Rh3Sn (Pm-3m) was studied in vdW-DF3-opt1, where its cell volume per atom equals 15.1 Å³/atom.
Cs2AgAuTe2 (No. 187) (-1% uniaxial deformation along [0001]) was studied in BEEF-vdW, where its cell volume per atom equals 39.6 Å³/atom.
Within HSE06, L12 titanium trialuminide (No. 221) (-0.5% uniaxial deformation along [110]) is found to have a cell volume per atom of 15.4 Å³/atom.
Within r²SCAN, Li2AgPSe4 (No. 121) is found to have a cell volume per atom of 23.2 Å³/atom.
MgHgBe2Te4 (No. 156) was studied in PET-MAD-S 1.6 (machine-learned potential), where its cell volume per atom equals 28.4 Å³/atom.
Within OFR2, scandium oxyfluoride (No. 216) is found to have a cell volume per atom of 10.6 Å³/atom. In the lab, ScOF (P21/c) shows a volume of 11.46 Å³/atom (diffraction).
Within PBEsol, LaCu2Ga2 (No. 139) is found to have a cell volume per atom of 17.9 Å³/atom.
Within r²SCAN, ScPd4AlGa2 (No. 123) is found to have a cell volume per atom of 15.1 Å³/atom.